First-principles data

HSE06+D3 run on ytterbium dialuminide in Fd-3m finished: lattice constant a = 7.801 Å; vs experiment: a = 7.88 Å (MgCu2 type (C15))
revPBE run on hübnerite (manganese(II) tungstate) finished: lattice constant a = 4.850 Å, lattice constant b = 5.899 Å, lattice parameter c = 5.039 Å, ∠(a, c) = 91.25 degrees; vs experiment: a = 4.823, b = 5.753, c = 4.992 Å (monoclinic wolframite, 1.5 K, diffraction, on the paper's own axes)
GGA-PBEsol run on orthorhombic lead dibromide finished: lattice constant a = 7.955 Å, lattice constant b = 4.679 Å, lattice parameter c = 9.612 Å; vs experiment: a = 8.059, b = 4.732, c = 9.54 Å (diffraction, on the paper's own axes)
GGA-PBEsol run on chalcopyrite zinc tin diarsenide finished: lattice constant a = 5.842 Å, lattice parameter c = 11.727 Å; vs experiment: a = 5.852 Å
vdW-DF2 run on Lu5Ge3 in P63/mcm finished: lattice constant a = 8.440 Å, lattice parameter c = 6.373 Å; vs experiment: a = 8.24, c = 6.17 Å (hexagonal)
BLYP run on Sc2Co in I4/mcm finished: lattice constant a = 6.321 Å, lattice parameter c = 5.744 Å; vs experiment: a = 6.375, c = 5.616 Å (CuAl2 type)
GGA-PBEsol run on gamma-Ni31Si12 finished: lattice constant a = 6.591 Å, lattice parameter c = 12.123 Å; vs experiment: a = 6.671, c = 12.288 Å (hexagonal, X-ray diffraction)
GGA-PBE run on Ba3NiSb2O9 in P63mc finished: lattice constant a = 5.863 Å, lattice parameter c = 14.514 Å; vs experiment: a = 5.837, c = 14.392 Å (diffraction)
rVV10 run on full-Heusler Co2FeSi finished: lattice constant a = 5.643 Å; vs experiment: a = 5.66 Å (full-Heusler L2_1)
AM05 run on hexagonal Pd2Ge finished: lattice constant a = 6.738 Å, lattice parameter c = 3.343 Å; vs experiment: a = 6.673, c = 3.386 Å (Fe2P type)
GGA-PBE run on AlB2-type uranium diboride finished: lattice constant a = 3.086 Å, lattice parameter c = 4.012 Å; vs experiment: a = 3.136, c = 3.988 Å (AlB2 type)
GGA-PBE run on GdAgGe in P-62m finished: lattice constant a = 7.231 Å, lattice parameter c = 4.266 Å; vs experiment: a = 7.165, c = 4.234 Å (diffraction)
optB88-vdW run on barium copper sulfide fluoride in P4/nmm finished: lattice constant a = 4.116 Å, lattice parameter c = 9.017 Å; vs experiment: a = 4.123, c = 9.033 Å
r2SCAN+rVV10 run on rock-salt lanthanum monophosphide finished: lattice constant a = 6.050 Å; vs experiment: a = 6.01 Å (rock-salt)
HSE06+D3 run on CdI2-type zirconium(IV) selenide finished: lattice constant a = 3.722 Å, lattice parameter c = 5.940 Å; vs experiment: a = 3.766, c = 6.15 Å
MS2 run on orthorhombic yttrium monoaluminate finished: lattice constant a = 5.314 Å, lattice constant b = 7.373 Å, lattice parameter c = 5.174 Å; vs experiment: a = 5.33, b = 7.37, c = 5.18 Å (on the paper's own axes)